Calculated properties

Q: What does PBEsol+DMFT give for S replacing Ni (site 2 of 2) in trilayer nickelate La438 (1 in 6)?
A: The largest local d moment surviving at long times in the paramagnet is 0.629 μ_B and the largest instantaneous d-shell moment m<sub>inst</sub> is 1.058 μ_B.

Q: What does DFT-PBEsol give for a (10-10)-oriented surface of CoGeTi (P6<sub>3</sub>mc) (13.7 Å film)?
A: The density of states N(E) averaged over approximately E<sub>F</sub> ± 0.2 eV is 1.062 states/eV per atom.

Task: estimate the DFT-HSE06 result for a (110)-oriented surface of ordered Hf<sub>0.8</sub>Zr<sub>0.2</sub>Co (P4/mmm) (4.4 Å film) (remark: doubtful).
Answer: work function Φ 4.1 eV

Q: What does DFT-r2SCAN give for Rb2Ga2Se3S (P1)?
A: The B<sub>0</sub> is 16 GPa.

Task: estimate the WC result for the neutral H interstitial in Cl<sub>6</sub>GeTlV (P312) (27-atom cell).
Answer: cell spin magnetic moment 7 μ_B and maximum atom-resolved spin moment 2.285 μ_B

Q: What does DFT-PBEsol give for Cd replacing Si (site 2 of 2) in SiO<sub>2</sub> (silica) (Ibam) (8.33% Cd)?
A: The cell spin magnetic moment is 2 μ_B and the maximum atom-resolved spin moment is 0.332 μ_B.

Task: estimate the DFT-PBEsol result for a (001)-oriented surface of LiNa<sub>3</sub>O<sub>5</sub>W (P-1) (14.1 Å film).
Answer: ionization energy 4.8 eV

Task: estimate the DFT-r2SCAN result for Ni replacing Ir (next to 10 Ir and 2 Mo) in Ir<sub>7</sub>Mo (Fm-3m) (1 in 28).
Answer: substitution energy E<sub>sub</sub> 0.5 eV

Task: estimate the B3LYP result for CdNaO<sub>4</sub>V (Cmcm).
Answer: calculated largest energy gap near the Fermi level 5.041 eV and calculated E<sub>LUMO</sub> − E<sub>HOMO</sub> 5.041 eV

Task: estimate the AM05 result for MoNi8 (I4/mmm).
Answer: density of states N(E) averaged over approximately E<sub>F</sub> ± 0.2 eV 1.271 states/eV per atom

Q: What does DFT-r2SCAN give for Si replacing In in AlGaInSb<sub>3</sub> (P2) (1 in 4) (remark: doubtful)?
A: The substitution energy E<sub>sub</sub> is 1.5 eV.

Q: What does N12 give for B<sub>3</sub>W<sub>2</sub> (Imm2) (remark: doubtful: it includes the strain energy of another functional's geometry)?
A: The ΔH<sub>f</sub> is -0.4 eV atom⁻¹.

Task: estimate the r²SCAN+SOC result for Hf3TaPt4Si4 (Pm).
Answer: cell volume per atom 16 Å³/atom

Q: What does DFT-r2SCAN give for a neutral Cs vacancy (next to 6 Bi, 2 Cs and 6 Rb) in Cs3Rb2AuBi2 (R-3m) (32-atom cell)?
A: The cell spin magnetic moment is 1 μ_B and the maximum atom-resolved spin moment is 0.045 μ_B.

Task: estimate the PET-MAD-S 1.6 (machine-learned potential) result for a (010)-oriented surface of IrPdSi<sub>2</sub> (Pmc2<sub>1</sub>) (18.2 Å film).
Answer: surface energy γ 2.1 J/m^2

Task: estimate the HISS+SOC result for a (010)-oriented surface of ordered Hg<sub>0.75</sub>Zn<sub>0.25</sub>S (Cm) (10.1 Å film).
Answer: conduction band minimum below the vacuum level 4.5 eV

Task: estimate the DFT-PBEsol result for a (100)-oriented surface of MgNiPt<sub>2</sub> (I4/mmm) (5.9 Å film).
Answer: density of states N(E) averaged over approximately E<sub>F</sub> ± 0.2 eV 0.994 states/eV per atom, spin polarization near E<sub>F</sub> -29.81 % and maximum atom-resolved spin moment 0.609 μ_B

Task: estimate the mBEEF result for PdTa<sub>3</sub> (Cmmm).
Answer: density of states N(E) averaged over approximately E<sub>F</sub> ± 0.2 eV 0.927 states/eV per atom and ⟨v<sub>F</sub>⟩ 4.194 10⁵ m/s

Task: estimate the optB88-vdW result for a neutral vacancy on the Rh sublattice (next to 3 Cu, 6 Rh and 5 Ti) in CuRh<sub>3</sub>Ti<sub>2</sub> (P-3m1) (36-atom cell).
Answer: density of states N(E) averaged over approximately E<sub>F</sub> ± 0.4 eV 0.501 states/eV per atom

Q: What does DFT-PBEsol give for AlCuPt (F-43m)?
A: The cell volume per atom is 16 Å³/atom.

Experimentally, Ta2Se (P4/nmm) has a = 3.375, c = 9.832 Å.
Task: estimate the r²SCAN+rVV10 result for Ta2Se (P4/nmm).
Answer: a-axis lattice constant 3.368 angstrom and lattice parameter c 9.982 angstrom

Q: What does PET-OMAD-S (machine-learned potential) give for a neutral Sc vacancy (site 2 of 2) in Sc4Hf3ZrN8 (R-3m) (32-atom cell, from the pure elements)?
A: The formation enthalpy is 4.4 eV.

Q: What does DFT-HSE06 give for a (110)-oriented surface of AgPdZn<sub>2</sub> (Fm-3m) (6.5 Å film)?
A: The calculated VBM–CBM gap is 0.0 eV.

Task: estimate the DFT-r2SCAN result for a neutral vacancy on the Ti sublattice (site 1 of 2) in C<sub>2</sub>InSnTi<sub>4</sub> (P-6m2) (32-atom cell, from the pure elements).
Answer: formation enthalpy 4.1 eV